We ran rev-vdW-DF2 on Pd3Ag3Sn2 (P4mm) (under an applied pressure of 10 GPa) and found that its D(E) averaged from about 0.2 eV below to about 0.2 eV above E_F is 0.357 states/eV per atom.

When CoAg (P-6m2) (-3.6% strain applied along the [11-20] axis) is calculated with r2SCAN, the D(E) averaged from about 0.2 eV below to about 0.2 eV above E_F is 0.486 states/eV per atom, the Fermi velocity averaged over the Fermi surface is 5.690 10⁵ m/s, the electron spin polarization in an energy window around E_F is -48.29 % and the highest spin magnetic moment among all atomic sites is 1.929 μ_B.

When Nb (Im-3m) (-0.75% biaxial strain in the (001) plane) is calculated with PBEsol, the D(E) averaged from about 0.2 eV below to about 0.2 eV above E_F is 1.461 states/eV per atom, the Fermi velocity averaged over the Fermi surface is 5.785 10⁵ m/s, the ΔE vs. the undeformed cell is 1.657 meV atom⁻¹ and the mean in-plane stress (negative in compression) is -1.995 GPa.

We ran LAK on IrAl2 (P4/mmm) and found that its D(E) averaged from about 0.2 eV below to about 0.2 eV above E_F is 0.251 states/eV per atom and its Fermi velocity averaged over the Fermi surface is 10.35 10⁵ m/s.

We ran PBE on B1 hafnium mononitride and found that its D(E) averaged from about 0.2 eV below to about 0.2 eV above E_F is 0.293 states/eV per atom and its Fermi velocity averaged over the Fermi surface is 11.22 10⁵ m/s.

When C15 HfZn2 (Fd-3m) is calculated with LDA (remark: doubtful: the average over energy may be far from the value at the Fermi level itself, and can even change the other way), the D(E) averaged from about 0.2 eV below to about 0.2 eV above E_F is 1.148 states/eV per atom.

When D022 ZrAl3 (I4/mmm) is calculated with PBEsol, the D(E) averaged from about 0.2 eV below to about 0.2 eV above E_F is 0.341 states/eV per atom, the ħω_p (directional average) is 4.578 eV, the c-axis Drude plasma frequency is 4.376 eV, the directionally averaged resistivity–mean free path product is 15.66 10⁻¹⁶ Ω m², the in-plane ρλ product is 15.43 10⁻¹⁶ Ω m² and the bulk resistivity × MFP, c direction is 16.14 10⁻¹⁶ Ω m².

When GeTeSe4 (Cmmm) is calculated with PBEsol, the D(E) averaged from about 0.2 eV below to about 0.2 eV above E_F is 0.624 states/eV per atom.

We ran PBEsol on CoTi (Pm-3m) and found that its D(E) averaged from about 0.2 eV below to about 0.2 eV above E_F is 1.172 states/eV per atom, its Fermi velocity averaged over the Fermi surface is 3.252 10⁵ m/s, its C11 is 232.0 GPa, its C12 is 155.1 GPa and its C44 is 65.66 GPa. As measured, CoTi (Pm-3m) has a C11 of 203 GPa (rectangular parallelepiped resonance), a C12 of 129 GPa (rectangular parallelepiped resonance) and a C44 of 68 GPa (rectangular parallelepiped resonance).

When SrCu2As2 (P-3m1) is calculated with PBEsol, the D(E) averaged from about 0.2 eV below to about 0.2 eV above E_F is 0.659 states/eV per atom.

We ran r2SCAN on SbB3N4 (Pmm2) and found that its D(E) averaged from about 0.2 eV below to about 0.2 eV above E_F is 0.205 states/eV per atom.

We ran optB88-vdW on Pt2Si3 (P6_3/mmc) and found that its D(E) averaged from about 0.2 eV below to about 0.2 eV above E_F is 0.311 states/eV per atom.